Computed values

cubic SnPtS [No. 198], shear strain of +1.12% between the [110] and [001] directions by GGA-PBEsol => total energy per atom referenced to zero strain 0.430 meV atom⁻¹, shearing stress (τ) 0.641 GPa
cubic Ge3N4 [No. 220] by MACE-MPA-0+D3(BJ) (machine-learned potential) => atomic volume 11.6 Å3/atom
BaSrTi2O6 [Cm], +1% biaxial strain in the (001) plane by GGA-PBEsol => atomic volume 12.4 Å3/atom
tetragonal InMn2Tm2 [No. 127] by GGA-PBE => formation energy from the elements -0.06 eV atom⁻¹
orthorhombic Zn3MgO4 [No. 38], uniaxial strain ε = -2.4% along [010] by HSE06@PBE => theoretical minimum direct band gap 2.971 eV; vs experiment: Mg0.25Zn0.75O (alloy, wurtzite, P63mc): band gap = 3.8 eV (film, 300 K, optical absorption)
orthorhombic GaInPAs [No. 31], under biaxial strain of -1% in the (001) plane by GGA-PBE => maximum first-shell bond length around arsenic 2.663 Å, lattice strain perpendicular to the (001) planes 0.942 %
AgScOS [P3m1] by MACE-MPA-0 (machine-learned potential) => atomic volume 18.5 Å3/atom
trigonal SrGeMoO6 [No. 149] by r²SCAN (remark: doubtful: it includes the strain energy of another functional's geometry) => formation energy from the elements -2.36 eV atom⁻¹
Al2CaS4, sheet by SCAN => electron affinity χ 3.27 eV
tetragonal GeO2 [No. 141] by GGA-PBEsol => atomic volume 10.5 Å3/atom; vs experiment: GeO2 (P42/mnm): volume = 9.26 Å³/atom (diffraction)
Y3Cu2 [P63/m], +1% biaxial strain in the (11-20) plane by PET-OMat-S (machine-learned potential) => atomic volume 24.1 Å3/atom
cubic Ni3Sc [No. 221], at the lattice parameters of ScPd3 by PET-OMat-S (machine-learned potential) => GH 33.05 GPa, polycrystalline Young's modulus (Hill) 74.74 GPa, single-crystal elastic constant C11 67.15 GPa, single-crystal elastic constant C12 17.02 GPa, single-crystal elastic constant C44 39.77 GPa, VRH Poisson's ratio 0.131
WSSe [P-3m1], +3% shear strain between [1-100] and [11-20] by PBE0@PBE => theoretical energy band gap 1.80 eV; vs experiment: WSSe (P3m1): optical gap = 1.84 eV (film, 1 layer, photoluminescence band centre)
BaAl2SnO6 [P4/mmm] by GGA-PBEsol => atomic volume 10.8 Å3/atom
Sc3InN4 [R-3m] by r²SCAN => theoretical minimum direct band gap 2.034 eV
rhombohedral In2TeSe [No. 160] by PBE+D3(BJ) => single-crystal elastic constant C44 9.92 GPa, VRH Poisson's ratio 0.275
monoclinic Zn8Cd2S8TeSe [No. 6], uniaxial strain ε = -1.5% along [100] by HSE06@PBE => theoretical minimum direct band gap 1.630 eV
ScSb3Se2Te4, sheet, +1.2% in-plane uniaxial strain perpendicular to the shortest lattice vector by GGA-PBE (remark: doubtful) => ionisation energy 4.87 eV
tetragonal TaLaO4 [No. 115] by GGA-PBEsol => hole effective mass (harmonic mean over directions) 3.545 m_e
monoclinic W3Ta3C5 [No. 8], at the lattice parameters of Hf3W3C5 by GGA-PBE => DOS within ~0.4 eV of EF 0.396 states/eV per atom
trigonal SnZrHfS6 [No. 156], under biaxial strain of +2% in the (0001) plane by PET-OMAD-S+D3(BJ) (machine-learned potential) => total energy per atom referenced to zero strain 7.970 meV atom⁻¹, mean in-plane stress σ∥ (positive = tensile) 3.026 GPa
Ga4SeS3, sheet, εyy = +1.6%, other strain components zero, y in-plane and ⊥ shortest lattice vector by r²SCAN (remark: doubtful) => hole effective mass (harmonic mean over directions) 3.902 m_e
CuPt-ordered GaInSb2, under biaxial strain of -0.75% in the (0001) plane by GGA-PBEsol (remark: without LO-TO splitting) => highest phonon wavenumber at q = 0 (without LO–TO splitting) 207 cm-1
cubic MoK2Cl6 [No. 225] by revPBE => total magnetic moment per atom 0.22 μB/atom
rhombohedral Ga5InP6 [No. 146] by SevenNet-0 (machine-learned potential) => single-crystal elastic constant C44 27.61 GPa, VRH Poisson's ratio 0.316, empirically predicted hardness HV 4.596 GPa, speed of sound (longitudinal, polycrystalline) 5.224 km/s, speed of sound (shear waves, polycrystal) 2.711 km/s, elastic Debye temperature θD 323.9 K
monoclinic GeSiCSn [No. 8], under biaxial strain of -1.5% in the (001) plane by LDA => DOS within ~0.2 eV of EF 0.050 states/eV per atom, total energy per atom referenced to zero strain 4.852 meV atom⁻¹, mean in-plane stress σ∥ (positive = tensile) -2.946 GPa
monoclinic Ga3InO6 [No. 8], under uniaxial strain of -3% in the [100] direction, other dimensions fixed by vdW-DF2 => electron effective mass m* 0.17 m_e
orthorhombic CuAgAs2S2 [No. 31], under biaxial strain of -1% in the (010) plane by SevenNet-0 (machine-learned potential) => total energy per atom referenced to zero strain 0.733 meV atom⁻¹, mean in-plane stress σ∥ (positive = tensile) -0.524 GPa
monoclinic SiGe [No. 11] by GGA-PBEsol => atomic volume 21.3 Å3/atom
tetradymite-type Sb2SeTe2, under biaxial strain of +0.8% in the (0001) plane by PET-OMat-S+D3(BJ) (machine-learned potential) => total energy per atom referenced to zero strain 0.568 meV atom⁻¹, mean in-plane stress σ∥ (positive = tensile) 0.379 GPa
orthorhombic TeO2 [No. 19] by GGA-PBEsol => theoretical minimum direct band gap 2.972 eV; vs experiment: TeO2 (alpha-TeO2 (paratellurite), P41212): smallest direct gap = 3.79 eV (powder, diffuse reflectance spectroscopy)
orthorhombic ZrSi [No. 65] by LAK => atomic volume 18.7 Å3/atom; vs experiment: ZrSi (Cmcm): volume = 17.49 Å³/atom (diffraction)